Simulation summary

[DFT-PBEsol] Rb2In2As2O (space group C2/m), (010)-oriented surface, 8.6 Å slab: γ_surf = 0.54 J/m2
[HSE12] LuIrSn (space group P-62m), (10-10)-oriented surface, 12.9 Å slab: calculated band gap = 0.00 eV
[rVV10] diphosphorus trisulfide (P2S3) (space group Pmn21), 2D sheet, 1L nanosheet: me* = 1.08 m_e
[BLYP+D3(BJ)] Ca8BiSbTe4Br2 (space group C222): me* = 0.36 m_e
[DD-r2SCANH] Ga4PAs3 (space group P-4m2): calculated maximum bandgap in the neighbourhood of the Fermi energy = 1.734 eV, calculated E_gap (HOMO-LUMO) = 1.734 eV; vs experiment: Ga4PAs3 (alloy, F-43m): band gap 1.72 eV (film, photoluminescence)
[DFT-r2SCAN] CsCl-type iron monosilicide, Ta_Fe center, on 1 of 16 sublattice sites: unit cell dimension a = 2.762 Å, average distance from the dopant site to its 8 nearest neighbors = 2.480 Å, relative change in mean atomic volume = 3.900 %
[DFT-PBEsol] FrK2NbO4 (space group I-42m): harmonic mean of the directional hole effective masses = 2.658 m_e, Voigt–Reuss–Hill shear modulus = 10.38 GPa, Young's modulus (Voigt–Reuss–Hill average) = 28.11 GPa, C11 = 67.31 GPa, C12 = 18.48 GPa
[DFT-HSE06] hexagonal zinc telluride (space group P63mc), P_Te center, on 1 of 18 sublattice sites: calculated maximum bandgap in the neighbourhood of the Fermi energy = 2.251 eV, calculated E_gap (HOMO-LUMO) = 0.000 eV; vs experiment: ZnTe (P63mc): band gap 2.3 eV (nanostructure, micro-photoluminescence of single nanowires at room temperature)
[vdW-DF-cx] PdAl (space group P213): DOS within ~0.4 eV of EF = 0.273 states/eV per atom
[DFT-PBEsol] Co2Al5 (space group P63/mmc), Mn_Co center (6-fold site), on 1 of 8 sublattice sites: DOS within ~0.4 eV of EF = 0.402 states/eV per atom, spin polarization P close to the Fermi level = -7.19 %, total spin magnetic moment of the cell = 1.124 μ_B, max. atomic spin moment ms = 0.768 μ_B
[rev-vdW-DF2] MnNiSe3S (space group Cm): mean interatomic distance between sulfur and its 3 nearest neighbouring atoms = 2.301 Å, mean interatomic distance between selenium and its 3 nearest neighbouring atoms = 2.429 Å
[DFT-r2SCAN] Sr2Zn4Ga3Ge (space group C222), In_Ga center (4-fold site), on 1 of 9 sublattice sites: substitutional energy = 0.14 eV
[DFT-r2SCAN] RhCo2Ni3Al6 (space group Amm2), Al_Ni^0 center (site 2 of 3), 24-atom host supercell (remark: doubtful: the cells may be in different spin or electronic states, so their differences needn't come from the stated change): DOS within ~0.4 eV of EF = 0.361 states/eV per atom
[DFT-r2SCAN] V2CGe (space group R3m), neutral C vacancy, 28-atom cell, from the pure elements: formation enthalpy = 1.99 eV
[DFT-PBEsol] Ir3Co4Pt (space group P4mm), (110)-oriented surface, 9.3 Å slab: calculated band gap = 0.00 eV
[DFT-r2SCAN] ramsdellite TiO2 (space group Pnma), Gd substituting for Ti, 1 in 8: total spin magnetic moment of the cell = 6 μ_B, max. atomic spin moment ms = 6.747 μ_B
[DFT-r2SCAN] Sc2GeSe4 (space group I41/amd), Bi substituting for Ge, 1 in 4: unit cell dimension a = 8.050 Å, lattice parameter c = 11.36 Å, average distance from the dopant site to its 4 nearest neighbors = 2.791 Å, relative change in mean atomic volume = 1.918 %
[DFT (LDA)] ZrCu7Al5 (space group Cm), Cd_Al center (next to 5 Al, 8 Cu and 1 Zr), on 1 of 10 sublattice sites: DOS within ~0.4 eV of EF = 0.315 states/eV per atom
[DFT-r2SCAN] YCuF6 (space group R-3), Ag substituting for Cu, 1 in 4: calculated maximum bandgap in the neighbourhood of the Fermi energy = 5.383 eV
[N12] MnPd14Cu (space group P4/mmm), Zn_Pd center (site 4 of 5), on 1 of 28 sublattice sites: DOS within ~0.4 eV of EF = 1.305 states/eV per atom, spin polarization P close to the Fermi level = 4.36 %, max. atomic spin moment ms = 3.758 μ_B
[r2SCAN+D3(BJ)] AsOF (space group Pna21), Si_As center, on 1 of 8 sublattice sites: calculated maximum bandgap in the neighbourhood of the Fermi energy = 2.295 eV, calculated E_gap (HOMO-LUMO) = 2.295 eV
[SevenNet-0 (machine-learned potential)] Fe2CoSn3 (space group Cmmm), Pd substituting for Co, 1 in 6: substitutional energy = -0.40 eV
[DFT (LDA)] Mg5P8 (space group C2/m), Na_Mg center (site 3 of 3), on 1 of 20 sublattice sites: calculated maximum bandgap in the neighbourhood of the Fermi energy = 0.446 eV, calculated E_gap (HOMO-LUMO) = 0.000 eV
[DFT-HSE06] MnCo4Ni4, slab model of the (100) surface, roughly 11 angstroms thick, using the ordered phase's crystallographic axes, outermost nickel atoms replaced by iron: calculated band gap = 0.00 eV
[DFT-r2SCAN] Cd3Se2Te (space group Imm2), S substituting for Se, 1 in 10: unit cell dimension a = 4.429 Å, lattice constant b = 13.28 Å, lattice parameter c = 6.241 Å, average distance from the dopant site to its 4 nearest neighbors = 2.571 Å, relative change in mean atomic volume = -0.831 %
[PET-OMat-S (machine-learned potential)] CoNiSi (space group Pnma): mean atomic volume = 10.8 Å³ per atom
[DFT-HSE06] SrCa3Ge2 (space group Pmc21): calculated band gap = 0.81 eV
[r2SCAN-L] NbCo2Cu (space group Fm-3m), (110)-oriented surface, 10.2 Å slab: DOS within ~0.2 eV of EF = 0.781 states/eV per atom
[GAM] Ru3PtGa4 (space group R-3m): DOS within ~0.4 eV of EF = 0.422 states/eV per atom
[DFT-r2SCAN] Hf6PdIn2 (space group P-62m), Va_Hf^0 center (13-fold site), relative to the pure elements, supercell of 27 atoms: formation enthalpy = 2.32 eV
[DFT-HSE06] CsCl-type rubidium hydride, Va_H^0 center, Rb-rich environment, 32 atoms per supercell (remark: doubtful: it includes the strain energy of another functional's geometry): formation enthalpy = 0.80 eV
[SevenNet-0 (machine-learned potential)] IrPtNi3Al5 (space group P4mm), (110)-oriented surface, 8.2 Å slab: γ_surf = 1.22 J/m2